1. TiSiO4 (P2/c): BEEF-vdW volume 9.2 Å³ per atom
2. ScRb₂O₆Cl (Fm3̄m): optB88-vdW volume 12.8 Å³ per atom
3. Ca₂GeP₂ (Cmc2₁): r2SCAN volume 22.5 Å³ per atom
4. K2NiF4-type Ca2SiO4 (I4/mmm): optB86b-vdW volume 10.7 Å³ per atom [experiment: Ca2SiO4 (P21/c): volume 14.02 Å³/atom (298 K, diffraction)]